DFT results

crystal  space group  case  theory  volume [Å³ per atom]  expt.
chalcopyrite CuInSe2  -  -  DFT (PBEsol)  24.1  volume = 24.24 Å³/atom (diffraction)
PdNiGe2  P2_1/m  under biaxial strain of -3% in the (010) plane  DFT (PBEsol)  14.2  -
antiperovskite Fe3GaC  -  ferromagnetic  DFT (PBE)  10.7  -
RuCu  P-6m2  -  SevenNet-l3i5 (machine-learned potential)  13.4  -